{"compound": "ZrNb3N4", "space_group": "Pm-3m", "method": "DFT-PBE", "average volume per atom [Å³ per atom]": 11.1}
{"compound": "rhombohedral WS2", "system": "two-dimensional structure, 3-layer stack", "method": "HSE06@PBE", "remark": "doubtful", "ionisation energy [eV]": 5.41, "expt.": "WS2 (R3m): ionisation energy 5.74 eV (film, 1 layer)"}
{"compound": "CoSnO3", "space_group": "R-3", "method": "rev-vdW-DF2", "remark": "doubtful", "average DOS within approximately ±0.4 eV of the Fermi level [states/eV per atom]": 0.536, "spin polarisation near the Fermi level [%]": -97.41}
{"compound": "CuAl", "space_group": "P4/mmm", "method": "DFT-PBE", "calculated bandgap energy [eV]": 0.00, "expt.": "CuAl (body-centered orthorhombic): band gap 0 eV (metallic, no gap)"}
{"compound": "β-Ga2O3", "space_group": "C2/m", "system": "(001) surface, t_film = 11.4 Å", "method": "HSE06@PBE", "CBM depth below vacuum [eV]": 5.56, "expt.": "Ga2O3 (C2/m): electron affinity 4 eV"}
{"compound": "GaAlO3", "space_group": "Cm", "method": "HSE06@PBE", "calculated bandgap energy [eV]": 5.06, "expt.": "GaAlO3 (alloy, R-3c): band gap 6.45 eV (film, XPS energy-loss onset)"}
{"compound": "ordered Sn0.25Si0.75C", "space_group": "P-43m", "system": "point defect P_Sn, 1 out of 4", "method": "DFT-PBEsol", "remark": "doubtful", "cell spin magnetic moment [Bohr magnetons]": 0.373, "largest local spin magnetic moment μ_spin [Bohr magnetons]": 0.008}
{"compound": "baddeleyite (ZrO2)", "system": "(010) surface, t_film = 7.9 Å", "method": "DFT (LDA)", "ionisation energy [eV]": 4.07}
{"compound": "CoNiGeSi", "space_group": "Pmc2_1", "method": "SevenNet-l3i5 (machine-learned potential)", "remark": "doubtful: it relaxed to a cell whose proportions differ from the given one's by over 8%; without LO-TO splitting", "highest optical phonon frequency at Γ [cm⁻¹]": 350}
{"compound": "NaCl-type CdS", "system": "neutral point defect Cd_i, 32-atom host supercell, S-rich regime", "method": "PET-OMat-S (machine-learned potential)", "formation energy [eV]": 2.98}
{"compound": "HfMoN2", "space_group": "P-6m2", "system": "(11-20) surface, t_film = 5.9 Å", "method": "PET-OMat-S (machine-learned potential)", "surface energy per unit area [J/m2]": 1.10}
{"compound": "NaLaTe2", "space_group": "R-3m", "system": "(10-10) surface, t_film = 7.9 Å", "method": "DFT (r2SCAN)", "surface energy per unit area [J/m2]": 0.69}
{"compound": "Be4CuZn", "space_group": "F-43m", "method": "DFT-PBE", "average DOS within approximately ±0.4 eV of the Fermi level [states/eV per atom]": 0.153}
{"compound": "MoSSe", "space_group": "P-3m1", "system": "point defect Sb_Mo, -3% biaxial strain in the (0001) plane (indexed on the ordered cell), 1 in 8", "method": "optB88-vdW", "remark": "doubtful: it includes the strain energy of another functional's geometry", "substitution energy [eV]": 6.41}
{"compound": "Li4PH", "space_group": "I4_1/a", "system": "(001) surface, t_film = 6.0 Å", "method": "DFT (r2SCAN)", "surface energy per unit area [J/m2]": 0.73}
{"compound": "Li4Zn2SiGeO8", "space_group": "Pm", "method": "SevenNet-0 (machine-learned potential)", "enthalpy of formation [eV per atom]": -2.11}